{"compound": "Pb₄SSnTe₄", "space_group": "#166", "method": "PBEsol", "remark": "without LO-TO splitting", "highest optical phonon frequency at Γ [cm-1]": 182}
{"compound": "La₂PdSn₃", "space_group": "#8", "method": "HSE06", "density of states within about 0.2 eV of the Fermi energy [states/eV per atom]": 0.449}
{"compound": "Mg₄MoO₁₀Te", "space_group": "#38", "method": "HSEsol", "calculated E_gap [eV]": 3.57}
{"compound": "Y2RuCoZn", "space_group": "Imm2", "method": "r²SCAN", "formation energy per atom [eV atom⁻¹]": -0.28}
{"compound": "Ag2SiSe3", "space_group": "C2/c", "method": "HSE06", "density [g cm⁻³]": 5.223, "⟨dNN⟩ [Å]": 2.388, "unit-cell edge length a [Å]": 11.85, "cell length b [Å]": 7.663, "c-axis length [Å]": 6.769, "lattice angle β of the conventional cell [deg]": 96.21}
{"compound": "Pd3Au", "space_group": "Pmm2", "method": "HSE06", "remark": "doubtful: it includes the strain energy of another functional's geometry", "relative energy vs. the Pm3̄m polymorph [meV/atom]": 43.98}
{"compound": "ordered InP₀.₂₅As₀.₇₅", "space_group": "#12", "method": "PBEsol", "formation energy per atom [eV atom⁻¹]": -0.05}
{"compound": "LiTaPtZn", "space_group": "F-43m", "method": "RPA@r2SCAN", "formation energy per atom [eV atom⁻¹]": -0.46}
{"compound": "B2 FeV", "system": "under biaxial strain of -2% in the (001) plane", "method": "r²SCAN", "remark": "doubtful", "minimum optical phonon frequency ω_min at the Γ point (imaginary modes negative) [cm-1]": 203.7}
{"compound": "AgCaCuIn", "space_group": "#216", "method": "r²SCAN", "density of states within about 0.2 eV of the Fermi energy [states/eV per atom]": 0.426, "average electron speed at the Fermi level [10⁵ m/s]": 8.109}
{"compound": "BrO₂PbSb", "space_group": "#107", "method": "r²SCAN", "calculated E_gap [eV]": 1.74, "observed": "BrO2PbSb (alloy, I4/mmm): band gap 2.67 eV (UV/Vis diffuse reflectance)"}
{"compound": "ordered Ge₀.₇₅Si₀.₂₅", "space_group": "#115", "system": "uniaxial strain ∥ [001]: +1.5%", "method": "Tersoff (force field)", "energy difference ΔE with respect to the unstrained lattice [meV/atom]": 1.725, "uniaxial stress σ (positive in tension) [GPa]": 1.684}
{"compound": "AgO₄PZn", "space_group": "#82", "system": "+1.6% (001) biaxial strain, out-of-plane dimension fixed", "method": "PBEsol+U", "calculated E_gap [eV]": 1.82}
{"compound": "Ag₂Br₂HgI₂", "space_group": "#1", "system": "under biaxial strain of +0.75% in the (010) plane", "method": "PBEsol", "minimum optical phonon frequency ω_min at the Γ point (imaginary modes negative) [cm-1]": 25.66}
{"compound": "eta-Hf₃N₂", "space_group": "#166", "method": "HSE06", "formation energy per atom [eV atom⁻¹]": -1.52}
{"compound": "AgBa₂Br₆Na", "space_group": "#146", "method": "r²SCAN", "average volume per atom [Å³ per atom]": 34.8}
{"compound": "RhBr3", "space_group": "C2/m", "system": "at 4 GPa", "method": "rVV10", "remark": "without LO-TO splitting", "highest optical phonon frequency at Γ [cm-1]": 247}
{"compound": "ClF₃Li₂Pd", "space_group": "#38", "method": "HISS", "average volume per atom [Å³ per atom]": 14.2}
{"compound": "Cu2SnTe3", "space_group": "Imm2", "system": "+1.6% biaxial strain in the (001) plane", "method": "HSE06", "average volume per atom [Å³ per atom]": 29.4}
{"compound": "AgCdLaSb₂", "space_group": "#156", "method": "PBEsol", "remark": "doubtful: the cell is unstable against strain in DFT", "single-crystal elastic constant C11 [GPa]": 104.2, "single-crystal elastic constant C12 [GPa]": 42.56, "single-crystal elastic constant C13 [GPa]": 38.84, "single-crystal elastic constant C33 [GPa]": 87.64, "single-crystal elastic constant C44 [GPa]": -9.22}
{"compound": "2H-S₂Sn", "system": "shear strain of +1.5% between the [0001] and [112̄0] directions", "method": "PET-OMAD-S+D3(BJ) (machine-learned potential)", "remark": "doubtful: it relaxed to a cell whose proportions differ from the given one's by over 8%", "minimum optical phonon frequency ω_min at the Γ point (imaginary modes negative) [cm-1]": 208.9}
{"compound": "AgI₅Zn₂", "space_group": "#1", "system": "at 3 GPa", "method": "DSH", "calculated E_gap [eV]": 3.85}
{"compound": "MgTiF6", "space_group": "Fm-3m", "system": "on the lattice of MgZrF6", "method": "HSE06", "calculated Eg (direct) [eV]": 6.584}
{"compound": "Y2ZnIn", "space_group": "Fm-3m", "system": "+1.5% biaxial strain in the (110) plane", "method": "TASK", "density of states within about 0.2 eV of the Fermi energy [states/eV per atom]": 0.561, "average electron speed at the Fermi level [10⁵ m/s]": 4.711}